orthorhombic indium bromide InBr (space group Cmcm), 2D sheet, 1-layer slab
functional: GLLB-SC
theoretical minimum vertical band gap: 4.273 eV
measured: bulk InBr (Cmcm): smallest direct gap = 2.33 eV (2 K, polarised reflection)

monoclinic gallium niobium oxide GaNbO$_{4}$(100) slab (space group C2/m), 11.9 Å thick film
functional: DFT (PBEsol)
surface energy γ: 1.2 J m⁻²

rhombohedral Sb (space group R-3m)
functional: PW91
remark: doubtful
electronic density of states near the Fermi level (within about 0.2 eV): 0.061 states/eV per atom

OsS2 (space group Pnnm), (100) surface, 13.5 Å film
functional: PET-MAD-S 1.6 (machine-learned potential)
surface energy γ: 2.1 J m⁻²

monoclinic Mo$_{2}$S$_{3}$Se (space group Cm), 2D sheet, thickness of 2 layers
functional: HSE06@PBE
theoretical minimum vertical band gap: 1.817 eV

trigonal S (space group P3$_{2}$21), As at a substitutional site ($\mathrm{As_{S}}$), on 1 of 27 sublattice sites
functional: PBE+D3(BJ)
net spin magnetisation per cell: 1 μB
largest on-site spin moment: 0.684 μB

monoclinic Nb$_{3}$WS$_{5}$Te$_{3}$ (space group Cm)
functional: PBE+D3(BJ)
mixing energy relative to W$_{4}$S$_{5}$Te$_{3}$ and Nb$_{4}$S$_{5}$Te$_{3}$ in the Cm structure: 6.391 meV/atom

rock-salt NaBr(001) slab (space group Fm$\bar{3}$m), 11.9 Å thick film
functional: AM05
ionization energy: 6.2 eV

cubic niobium nickel silicide NbNiSi (space group F$\bar{4}$3m), Ni-site Fe ($\mathrm{Fe_{Ni}}$), on 1 of 8 sublattice sites
functional: DFT (PBE)
remark: doubtful
electronic density of states near the Fermi level (within about 0.4 eV): 0.696 states/eV per atom

thortveitite (Sc2Si2O7) (space group C2/m), (110) surface, 15.1 Å film
functional: rigid-ion Morse (force field)
surface energy γ: 1.2 J m⁻²

orthorhombic titanium silicide TiSi (space group Cmmm), Ti-site Sc ($\mathrm{Sc_{Ti}}$), on 1 of 16 sublattice sites
functional: PET-MAD-S 1.6 (machine-learned potential)
substitution energy E$_{sub}$: 0.3 eV

HfAsI (space group P3m1), neutral Hf interstitial, under -1% of biaxial strain in the (0001) plane (on the ordered crystal's own axes), 27-atom cell
functional: WC
remark: doubtful
net spin magnetisation per cell: 0.003 μB